{"compound": "Sr₂SnSb₂(100)", "space_group": "P4/mbm, #127", "system": "8.2 Å thick film", "method": "LDA", "work function [eV]": 2.99}
{"compound": "palladium tetrafluoride (PdF₄)", "space_group": "Fdd2, #43", "system": "(100) face, 11.5 Å thick film", "method": "r²SCAN-L", "remark": "doubtful: it includes the strain energy of another functional's geometry", "surface energy [J/m2]": 0.98}
{"compound": "Ca5MgGa2", "space_group": "Fmmm", "system": "neutral Mg vacancy, 32-atom cell, from the pure elements", "method": "r²SCAN+rVV10+SOC", "formation energy [eV]": 0.49}
{"compound": "Ti2TaSi6", "space_group": "C222", "method": "PET-OMAD-S (machine-learned potential)", "formation energy [eV/atom]": -0.64}
{"compound": "RuRh₅Pd₂", "space_group": "I4/mmm, #139", "system": "neutral vacancy on the Rh sublattice (VRh) (next to 8 Rh and 4 Ru), 32-atom host supercell", "method": "PBEsol", "density of states within about 0.4 eV of the Fermi level [states/eV per atom]": 1.373}
{"compound": "SrBiCuS₂Te", "space_group": "Cmcm, #63", "method": "r²SCAN-L", "remark": "doubtful: it includes the strain energy of another functional's geometry", "formation energy [eV/atom]": -0.89}
{"compound": "Rb3LuP2O8", "space_group": "P-3m1", "system": "neutral P vacancy, 42-atom cell, from the pure elements", "method": "HSE06", "remark": "doubtful: it includes the strain energy of another functional's geometry", "formation energy [eV]": 12.83}
{"compound": "η-Ta₂N₃", "experiment": "a = 8.18, b = 2.968, c = 8.147 Å (powder X-ray diffraction, on the paper's own axes)", "method": "r2SCAN", "lattice constant a [Å]": 8.189, "lattice constant b [Å]": 2.981, "lattice constant c [Å]": 8.149, "density [g/cm³]": 13.49, "mean distance to the nearest neighbour [Å]": 2.124, "mean distance from Ta to its 7 nearest neighbours [Å]": 2.170}
{"compound": "CaY₂O₂(100)", "space_group": "I4/mmm, #139", "system": "7.8 Å thick film", "method": "LDA", "remark": "doubtful: it includes the strain energy of another functional's geometry", "surface energy [J/m2]": 0.89}
{"compound": "ScCl", "space_group": "R-3m", "method": "r²SCAN+D3(BJ)", "volume [Å³/atom]": 23.2}
{"compound": "Mg₄AuCu", "space_group": "I422, #97", "system": "neutral Au-on-Mg antisite (AuMg), 48-site supercell, all Δμ = 0 relative to the elemental phases", "method": "LDA", "remark": "doubtful: it includes the strain energy of another functional's geometry", "formation energy [eV]": -0.14}
{"compound": "Al₈AsSb₇", "space_group": "P3m1, #156", "system": "Se substitutional on Sb (SeSb) (site 2 of 7), substitution level 1/21", "method": "r²SCAN+D3(BJ)", "calculated widest gap near the Fermi level [eV]": 0.806, "calculated gap between filled and empty levels [eV]": 0.000}
{"compound": "Ru₂GaB", "space_group": "P2₁/m, #11", "system": "Si substitutional on Ga (SiGa), substitution level 1/8", "method": "PBEsol", "substitution energy [eV]": -0.53}
{"compound": "La2Hf2O5Se2", "space_group": "I4/mmm", "system": "(101) surface, 8.0 Å film", "method": "PBEsol", "electron affinity [eV]": 2.32}
{"compound": "Na₂CdSnO₄", "space_group": "P2/m, #10", "system": "neutral vacancy on the Na sublattice (VNa) (site 1 of 2), 32-atom host supercell", "method": "r²SCAN+D3(BJ)", "net spin moment of the cell [μB]": 1, "largest spin moment on one atom [μB]": 0.118}
{"compound": "ZrNi2Si2", "space_group": "I4/mmm", "system": "Ir substituting for Ni, 1 in 10", "method": "PBEsol", "density of states within about 0.4 eV of the Fermi level [states/eV per atom]": 0.569}
{"compound": "CoCu2Al4", "system": "(100) film, about 12 Å thick (on the ordered crystal's own axes), with Mg for the outermost Al", "method": "r2SCAN", "work function [eV]": 3.70}
{"compound": "Al₃As₂Sb", "space_group": "P6₃mc, #186", "method": "LDA", "remark": "doubtful: it includes the strain energy of another functional's geometry", "formation energy [eV/atom]": -0.35}
{"compound": "wolframite InTaO4", "space_group": "P2/c", "system": "Nb substituting for In, 1 in 4", "method": "SCAN", "net spin moment of the cell [μB]": 2, "largest spin moment on one atom [μB]": 1.573}
{"compound": "Ti₂InN MAX phase", "system": "Pd substitutional on Ti (PdTi), substitution level 1/16", "method": "HSE06", "remark": "doubtful: it includes the strain energy of another functional's geometry", "substitution energy [eV]": 1.80}
{"compound": "Nb2RuAl3", "space_group": "P63/mmc", "method": "r2SCAN", "shear modulus (Hill average) [GPa]": 99.83, "Young's modulus (Hill average) [GPa]": 252.5, "elastic constant C11 [GPa]": 299.6, "elastic constant C12 [GPa]": 102.8, "elastic constant C13 [GPa]": 128.6, "elastic constant C33 [GPa]": 291.6}
{"compound": "Sr₂Cu₄AsSb₃", "space_group": "P4̄m2, #115", "system": "neutral vacancy on the Sr sublattice (VSr), 30-site supercell, all Δμ = 0 relative to the elemental phases", "method": "BEEF-vdW", "remark": "doubtful: it includes the strain energy of another functional's geometry", "formation energy [eV]": 3.03}
{"compound": "HfIrCuAl(110)", "space_group": "F4̄3m, #216", "system": "6.6 Å thick film", "method": "PET-OMAD-S (machine-learned potential)", "surface energy [J/m2]": 1.73}
{"compound": "BaLaNO", "space_group": "R3m, #160", "method": "vdW-DF", "hole mass (harmonic mean over directions) [m_e]": 1.119}
{"compound": "Ti₅B₂Se", "space_group": "I4/mcm, #140", "system": "neutral Se-on-Ti antisite (SeTi) (3-fold site), 32-atom host supercell", "method": "PBEsol", "density of states within about 0.4 eV of the Fermi level [states/eV per atom]": 0.849}
{"compound": "SrCaHgP₂", "space_group": "Cmc2₁, #36", "method": "MACE-MPA-0 (machine-learned potential)", "formation energy [eV/atom]": -0.85}
{"compound": "Ba₄Ta₂O₉", "space_group": "P6₃/m, #176", "system": "Bi substitutional on Ba (BiBa) (site 3 of 3), substitution level 1/8", "method": "LDA", "net spin moment of the cell [μB]": 1, "largest spin moment on one atom [μB]": 0.282}
{"compound": "RbGeF2Cl", "space_group": "P21/m", "system": "(010) surface, 18.0 Å film", "method": "PBEsol+D3(BJ)", "remark": "doubtful: it includes the strain energy of another functional's geometry", "surface energy [J/m2]": 0.23}
{"compound": "Ru₄Pt(101̄0)", "space_group": "P6₃/mmc, #194", "system": "7.0 Å thick film", "method": "r²SCAN+rVV10+SOC", "density of states within about 0.2 eV of the Fermi level [states/eV per atom]": 1.186}
{"compound": "Sc₂Cu₂In(100)", "space_group": "P4/mbm, #127", "system": "10.7 Å thick film", "method": "r²SCAN+D3(BJ)+SOC", "calculated band gap [eV]": 0.00}
{"compound": "scheelite-type calcium tungstate(101)", "system": "14.2 Å thick film", "method": "HSE06", "ionization energy [eV]": 7.15}
{"compound": "FeAl₆", "space_group": "Cmcm, #63", "system": "Zr substitutional on Al (ZrAl) (site 2 of 3), substitution level 1/24", "method": "r²SCAN+rVV10", "density of states within about 0.4 eV of the Fermi level [states/eV per atom]": 0.337}